Calculated properties

With r2SCAN meta-GGA, we obtain for Mn3Sn2 (Pnma) a N(E) within ~0.4 eV of EF of 0.615 states/eV per atom, a spin polarisation in the vicinity of the Fermi level of -32.10 % and a largest atomic spin magnetic moment of 3.323 μ_B. Experimentally, it has an ordered moment of 3 μB (powder, for Mn, neutron diffraction at low temperature). With r²SCAN+D3(BJ), we obtain for Sb4S3 (No. 166) ((0001)-plane biaxial strain: -1.5%, cell clamped out of plane) a N(E) within ~0.4 eV of EF of 0.104 states/eV per atom, a strain energy of 5.052 meV/atom and a mean in-plane stress σ∥ (positive = tensile) of -2.085 GPa. Calculations on NiAg2Cu2Ir2 (No. 1) (46% unlike-species pairs, Cm ordering) with EV93 (remark: doubtful: the average over energy may be far from the value at the Fermi level itself, and can even change the other way) yield a N(E) within ~0.4 eV of EF of 0.835 states/eV per atom. With DFT (PBEsol), we obtain for TiNbAlC (No. 164) (0% unlike-species pairs, P-3m1 ordering) a N(E) within ~0.4 eV of EF of 0.344 states/eV per atom. With TPSS, we obtain for NiPdPb2O8 (No. 44) (remark: doubtful: the average over energy may be far from the value at the Fermi level itself, and can even change the other way) a N(E) within ~0.4 eV of EF of 0.422 states/eV per atom. Calculations on Sr2AgHgBi2 (No. 156) (under biaxial strain of -1.5% in the (0001) plane) with HSE06 hybrid DFT yield a N(E) within ~0.4 eV of EF of 0.173 states/eV per atom. Calculations on TaAu3 (Pmmn) with r2SCAN meta-GGA yield a N(E) within ~0.4 eV of EF of 0.369 states/eV per atom. Calculations on TaPt3Se8 (C2/m) (-0.8% uniaxial strain along [001]) with rMS-RPBEl yield a N(E) within ~0.4 eV of EF of 0.267 states/eV per atom. With r2SCAN meta-GGA, we obtain for LaNi7O12 (No. 204) (at 9 gigapascals) (remark: doubtful) a N(E) within ~0.4 eV of EF of 0.279 states/eV per atom and a spin polarisation in the vicinity of the Fermi level of 4.54 %. With r2SCAN meta-GGA, we obtain for TaWNb2Si4As4 (I4mm) a N(E) within ~0.4 eV of EF of 0.258 states/eV per atom, a modulus of rigidity (Hill average) of 115.2 GPa, a VRH Young's modulus of 281.8 GPa, a second-order elastic constant C11 of 352.4 GPa, a second-order elastic constant C12 of 58.88 GPa and a second-order elastic constant C13 of 91.17 GPa. Calculations on In2Al4N3As3 (P3m1) (+4.5% shear strain between [0001] and [1-100]) with HSE06 hybrid DFT yield a N(E) within ~0.4 eV of EF of 0.043 states/eV per atom. With optPBE-vdW, we obtain for BeCu2PbTe4 (No. 40) a N(E) within ~0.4 eV of EF of 0.392 states/eV per atom.